First-principles data

When trigonal GaAlAs2 (P3m1) ((0001) biaxial strain, ε = -1%) is calculated with SevenNet-0+D3(BJ) (machine-learned potential) (remark: without LO-TO splitting), the highest zone-center phonon is 308 cm-1. We ran DFT (PBEsol) on skutterudite iridium triantimonide ([111] axis strained uniaxially by -1.6%) (remark: without LO-TO splitting) and found that its highest zone-center phonon is 217 cm-1. When orthorhombic TiTa (Cmmm) (-2.4% uniaxial deformation along [100], cell otherwise fixed) is calculated with PET-OMAD-S (machine-learned potential) (remark: without LO-TO splitting), the highest zone-center phonon is 184 cm-1. We ran MACE-MPA-0 (machine-learned potential) on monoclinic SnSi4C (Cm) (remark: without LO-TO splitting) and found that its highest zone-center phonon is 706 cm-1. When hexagonal SnMoS4 (P-6m2) ((0001) biaxial strain, ε = -0.75%) is calculated with DFT (LDA) (remark: without LO-TO splitting), the highest zone-center phonon is 438 cm-1. We ran DFT (PBEsol) on L10 FePt (P4/mmm) (remark: without LO-TO splitting) and found that its highest zone-center phonon is 239 cm-1. We ran SevenNet-0 (machine-learned potential) on MgInAlO4 (R3m) (-1% uniaxial strain along [1-100]) (remark: without LO-TO splitting) and found that its highest zone-center phonon is 669 cm-1. We ran DFT (PBE) on orthorhombic SnSiO4 (Cmmm) ([100]–[001] shear strain: +1.8%) (remark: without LO-TO splitting) and found that its highest zone-center phonon is 802 cm-1. We ran DFT (PBEsol) on monoclinic ScGa2B3N6 (Cm) (remark: without LO-TO splitting) and found that its highest zone-center phonon is 1059 cm-1. When a two-dimensional structure of hafnium diselenide (+1.6% equibiaxial in-plane strain) is calculated with DFT (LDA) (remark: without LO-TO splitting), the highest zone-center phonon is 220 cm-1. We ran DFT (PBE) on cubic lead zirconate (Pm-3m) (remark: without LO-TO splitting) and found that its highest zone-center phonon is 520 cm-1. When IrSi (Pm-3m) is calculated with DFT (PBEsol) (remark: without LO-TO splitting), the highest zone-center phonon is 190 cm-1. We ran SevenNet-l3i5 (machine-learned potential) on hexagonal NbSiC2 (P63mc) (remark: without LO-TO splitting) and found that its highest zone-center phonon is 709 cm-1. We ran DFT (LDA) on a two-dimensional structure of molybdenum disulfide (uniaxial strain εxx = +1%, x ∥ shortest lattice vector) (remark: without LO-TO splitting) and found that its highest zone-center phonon is 477 cm-1. We ran DFT (PBEsol) on cubic NaKGeF6 (F-43m) (remark: without LO-TO splitting) and found that its highest zone-center phonon is 606 cm-1. We ran rev-vdW-DF2 on a sheet of BO2N (+0.5% uniaxial strain in its plane, at right angles to a shortest lattice vector) (remark: without LO-TO splitting) and found that its highest zone-center phonon is 1283 cm-1. We ran DFT (PBEsol) on rhombohedral NbMo (R-3m) (remark: without LO-TO splitting) and found that its highest zone-center phonon is 234 cm-1. When cubic Si5Ge3 (P-43m) is calculated with DFT (PBEsol) (remark: without LO-TO splitting), the highest zone-center phonon is 466 cm-1. When rhombohedral LaInSeTe (R3m) is calculated with DFT (PBE) (remark: without LO-TO splitting), the highest zone-center phonon is 145 cm-1. When hexagonal boron arsenide (P63mc) (keeping the BP lattice) is calculated with GFN1-xTB (tight binding) (remark: without LO-TO splitting), the highest zone-center phonon is 795 cm-1. When unstrained BAs (zinc blende, F-43m) is measured, the highest zone-centre phonon is 698 cm⁻¹ (single crystal, 294 K, Raman spectroscopy). We ran MACE-MPA-0 (machine-learned potential) on gamma-titanium monohydride (P42/mmc) (remark: without LO-TO splitting) and found that its highest zone-center phonon is 1427 cm-1. We ran PBE+D3(BJ) on HgO (P3221) (+1.5% biaxial strain in the (0001) plane, other dimensions held) (remark: without LO-TO splitting) and found that its highest zone-center phonon is 556 cm-1. When a sheet of Bi2Se3 is calculated with PET-MAD-S 1.6 (machine-learned potential) (remark: without LO-TO splitting), the highest zone-center phonon is 183 cm-1. When NiMo (P4/mmm) is calculated with DFT (PBE) (remark: without LO-TO splitting), the highest zone-center phonon is 234 cm-1.